First-principles data

CsRbThBaS4 [P2/m] | GGA-PBEsol | theoretical lowest direct band-gap energy E_dir 2.143 eV
Au2Pt3 [P-3m1, No. 164] | SevenNet-l3i5 (machine-learned potential) | average volume per atom 16.7 Å3/atom
Cu2CoCrO4 [C2/m], +2.4% biaxial strain in the (001) plane | PET-OMat-S (machine-learned potential) | max. Γ phonon freq. (computed cell) 701.8 cm^-1 | elastic strain energy 8.557 meV atom⁻¹ | half-trace of the in-plane stress tensor (compression negative) 4.951 GPa
CdCN2 [I-42d] | r²SCAN | me* 0.78 m_0
Zn3MgS2Te2 [R3m, No. 160] | r²SCAN | calculated density 4.491 g/cm³ | ⟨dNN⟩ 2.458 Å | length of lattice vector a 4.109 Å | lattice parameter c 40.94 Å | mean Mg-site bond distance (CN = 4) 2.706 Å
K2LiAgThO4 [Cm] | mTASK (remark: doubtful) | directionally averaged hole effective mass (harmonic mean) 4.448 m_0
Ca2SiTe4 [I-42m, No. 121] | GGA-PBEsol (remark: without LO-TO splitting) | maximum zone-center phonon frequency (no LO-TO splitting) 363 cm^-1
Rb2NaInI4 [P2/m] | vdW-DF3-opt2 | average volume per atom 42.9 Å3/atom
Sc3As2S [Immm, No. 71], (100) biaxial strain, ε = -2% | HSE | elastic strain energy 10.18 meV atom⁻¹ | half-trace of the in-plane stress tensor (compression negative) -4.357 GPa
MgHg2CdS4 [Cm, No. 8] | GGA-PBEsol | average volume per atom 24.4 Å3/atom
hexagonal FeGe [P6/mmm, No. 191], -2.4% [1-100] uniaxial strain | r²SCAN | lowest zone-centre optic mode frequency (negative when imaginary) 112.8 cm^-1
CaCs2Se2 [Ibam, No. 72] | r²SCAN | low-frequency dielectric constant 8.6
LiYSTe [R-3m, No. 166] | r²SCAN | enthalpy of formation -1.81 eV atom⁻¹
AlNbTiC [P-6m2, No. 187] | rev-vdW-DF2 | density of states within about 0.2 eV of the Fermi energy 0.343 states/eV per atom
Cu2SiS3 [Imm2, No. 44], (010) biaxial strain, ε = -1.5% | r²SCAN+rVV10 | average volume per atom 16.9 Å3/atom
AgCuIn2S4 [I-42m] | HSEsol | theoretical band gap 1.00 eV
PdTi5 [Cmmm, No. 65] | MACE-MPA-0 (machine-learned potential) | lowest zone-centre optic mode frequency (negative when imaginary) 61.64 cm^-1
ZnAg2La [R-3m, No. 166] | GGA-PBEsol | bulk modulus K 70 GPa
ZnCd3Te4 [P3m1] | GGA-PBEsol (remark: doubtful) | mean electronic dielectric constant ε∞ 8.778 | mean long-wavelength refractive index 2.963
HgMg3S2Se2 [R3m, No. 160] | PET-MAD-S 1.6 (machine-learned potential) | average volume per atom 25.4 Å3/atom
K3Cu3P2 [R-3m] | HSE | lowest zone-centre optic mode frequency (negative when imaginary) 76.39 cm^-1
AgSr2 [Pnnm, No. 58] | HISS | density of states within about 0.2 eV of the Fermi energy 0.649 states/eV per atom | Voigt–Reuss–Hill shear modulus 7.23 GPa | Hill-averaged Young's modulus 18.95 GPa | Poisson's ratio (Hill) 0.310 | polycrystalline longitudinal elastic wave velocity vl 2.762 km s⁻¹ | vt (polycrystal) 1.449 km s⁻¹
TiNH [F-43m] | PBEsol+U | theoretical lowest direct band-gap energy E_dir 0.902 eV
CdGe2O5 [C2/c] | HSE | mean Cd-site bond distance (CN = 7) 2.401 Å
CuNb2 [P4/nmm, No. 129] | r²SCAN | calculated density 8.591 g/cm³ | ⟨dNN⟩ 2.700 Å | length of lattice vector a 3.266 Å | lattice parameter c 9.040 Å | mean Cu-site bond distance (CN = 14) 2.869 Å
Mo3V3Ge2 [R32, No. 155] | AM05 | enthalpy of formation -0.38 eV atom⁻¹
Ti4Ga3Si5 [Cm] | GGA-PBEsol | lowest zone-centre optic mode frequency (negative when imaginary) 122.7 cm^-1
B7P2Bi3Sb2 [R3m, No. 160], at a pressure of 7.5 GPa | r²SCAN | lowest zone-centre optic mode frequency (negative when imaginary) 42.94 cm^-1
As2O3 [P-421c, No. 114] | r²SCAN | average volume per atom 16.7 Å3/atom [observed: As2O3 (P21/c): volume 16.34 Å³/atom (298 K, diffraction)]
PdKCsH2 [R3m, No. 160] | N12 | lowest zone-centre optic mode frequency (negative when imaginary) 57.92 cm^-1
VTl3SeS3 [R3m, No. 160] | r²SCAN+SOC (remark: doubtful) | me* 1.28 m_0
Li2Sc2Sr3O5Se2 [I4/mmm, No. 139] | GGA-PBEsol | lowest zone-centre optic mode frequency (negative when imaginary) -37.25 cm^-1 | mean electronic dielectric constant ε∞ 4.824 | mean long-wavelength refractive index 2.196 | double refraction (ne − no) 0.002